Simulation summary

| formula | space group | theory | total EPC strength | measured |
|---|---|---|---|---|
| Ru2ScLu | Fm-3m, No. 225 | linear response in PBEsol | 0.40 | - |
| TaSrN2 | R-3m, No. 166 | linear response in PBEsol | 0.79 | - |
| PdLiH | P4/mmm, No. 123 | linear response in PBEsol | 0.26 | - |
| AlTi2ScC | P4/mbm, No. 127 | linear response in r²SCAN | 0.35 | - |
| Nb2Be3 | Fdd2 | linear response in PBEsol | 0.52 | - |
| Sc2TaWC4 | R-3m | linear response in PBEsol | 0.81 | - |
| GaPdGe | F-43m, No. 216 | linear response in PBEsol | 0.64 | - |
| ReMo3 | Pm-3n, No. 223 | linear response in PBEsol | 0.80 | Mo0.75Re0.25 (alloy, Im-3m): electron–phonon coupling constant 0.742 (by McMillan's formula, McMillan formula) |
| Y4B5C4 | Immm, No. 71 | linear response in r²SCAN | 0.62 | - |
| InTi | P4/mmm, No. 123 | linear response in PBEsol | 0.25 | - |
| AlLi2 | Cmcm, No. 63 | linear response in PBEsol | 0.33 | - |
| AlAg4PtO2 | P-3m1, No. 164 | linear response in PBEsol | 0.16 | - |
| HgMoTi2 | Fm-3m, No. 225 | linear response in PBEsol | 0.35 | - |
| ScTe4 | P4/mcc, No. 124 | linear response in PBEsol | 0.43 | - |
| CaSiH | Cmcm | linear response in r²SCAN | 0.56 | - |
| Pt5CdSb | P4/mmm | linear response in PBEsol | 0.24 | - |
| Cd2La4Sr | I4/mmm, No. 139 | linear response in PBEsol | 1.18 | - |
| AcCaSb | I4/mmm, No. 139 | linear response in PBEsol | 0.27 | - |
| AgCuBa | P-6m2, No. 187 | linear response in PBEsol | 0.22 | - |
| CuNb3TiGe | C2, No. 5 | linear response in PBEsol | 0.41 | - |
| MgLi3B4 | P-6m2, No. 187 | linear response in r²SCAN | 0.54 | - |
| Al2TiLi4 | I4/mmm, No. 139 | linear response in PBEsol | 0.33 | - |
| Ag3O | P-31m, No. 162 | linear response in PBEsol | 0.17 | - |
| TlMg2 | P-62m, No. 189 | linear response in PBEsol | 0.52 | - |
| Ga5Sr5Si3H2 | R3m, No. 160 | linear response in PBEsol | 0.64 | - |
| Al2PtLi | Fm-3m, No. 225 | linear response in PBEsol | 0.30 | - |
| Nb2MoOs | Fm-3m | linear response in PBEsol | 0.28 | - |
| SnTiTe | P4/nmm, No. 129 | linear response in PBEsol | 0.15 | - |
| Rh3Li | Imm2, No. 44 | linear response in PBEsol | 0.39 | - |
| B2 RuZr | Pm-3m, No. 221 | linear response in PBEsol | 0.17 | - |
| CdAg4Ti3Li2 | P4/mmm, No. 123 | linear response in r²SCAN | 0.47 | - |
| Bi4InLa2 | P-4m2, No. 115 | linear response in PBEsol | 0.30 | - |